CsRbF2 (P4/mmm) / PBE+D3 / stiffness matrix element C33 52.07 GPa / stiffness matrix element C44 9.54 GPa
Pd6MoZr (Pmm2), lattice parameters set to ZrMoNi6 values / WC / near-Fermi-level density of states (DOS, window half-width ≈ 0.2 eV) 0.533 states/eV per atom
IrNiSi2 (Pmn21), -1.5% biaxial strain in the (001) plane / PBE / distance from silicon to the furthest atom in its first coordination sphere 2.711 angstrom / εzz (z normal to the (001) plane) 1.437 %
SnPbSSe (R3m) / PBEsol / length of lattice vector a 4.187 angstrom / c lattice constant 20.51 angstrom / D_calc 6.989 g cm⁻³ / nearest-neighbor distance averaged over all atoms 2.924 angstrom / distance from selenium to the closest atom in its first coordination shell 2.970 angstrom / distance from selenium to the furthest atom in its first coordination sphere 3.034 angstrom
FeNiB2 (Amm2), -1.5% biaxial strain in the (001) plane / PBEsol / near-Fermi-level density of states (DOS, window half-width ≈ 0.2 eV) 0.449 states/eV per atom / mean Fermi velocity ⟨vF⟩ 3.066 10⁵ m/s / spin polarization near EF 5.38 % / largest single-site spin moment (m_max) 0.913 Bohr magnetons / half-trace of the in-plane stress tensor (compression negative) -8.003 GPa
WZr2HfF12 (R-3m), [1-100] axis strained by +1.5%, remaining dimensions unchanged / LDA / near-Fermi-level density of states (DOS, window half-width ≈ 0.4 eV) 0.526 states/eV per atom / energy difference ΔE with respect to the unstrained lattice 2.477 meV atom⁻¹ / uniaxial stress (+ tensile, − compressive) 3.136 GPa
V3MoO8 (Cm), at p = 6 GPa / r2SCAN / near-Fermi-level density of states (DOS, window half-width ≈ 0.4 eV) 0.362 states/eV per atom
CuAl (R-3m), +2.4% [0001] uniaxial strain / PET-OMat-S (machine-learned potential) / V/N 13.9 Å³/atom; vs expt.: unstrained CuAl (C2/m): volume = 14.03 Å³/atom (diffraction)
Cs2CdSe2O6 (R-3m) / MACE-MPA-0 (machine-learned potential) / V/N 19.8 Å³/atom; vs expt.: volume = 18.52 Å³/atom (298 K, diffraction)
PbSrHf2O6 (Amm2) / MACE-MPA-0 (machine-learned potential) (remark: without LO-TO splitting) / highest Γ-point phonon frequency 756 1/cm
ReMoW2Te8 (Pm), -1.6% [100] uniaxial strain / PBE+D3(BJ) / calculated band gap 0.00 eV
AlGa5PAs5 (Pm) / PET-OMat-S (machine-learned potential) (remark: without LO-TO splitting) / highest Γ-point phonon frequency 391 1/cm
TaTiC2 (Pmmn), sheared by +4.5% between the [001] and [100] axes / r2SCAN (remark: without LO-TO splitting) / highest Γ-point phonon frequency 720 1/cm
CuBa (P6_3/mmc) / PBE / near-Fermi-level density of states (DOS, window half-width ≈ 0.2 eV) 0.649 states/eV per atom
SnZrBa2O6 (P4/mmm), under biaxial strain of +2.4% in the (110) plane / LAK / calculated lowest direct band-gap energy E_dir 3.981 eV; vs expt.: unstrained BaZr0.5Sn0.5O3 (alloy, Pm-3m): band gap = 4.2 eV (UV-vis diffuse reflectance at room temperature)
ZnWO4, sheet, +1% biaxial strain in its plane / HSE06 / calculated band gap 4.99 eV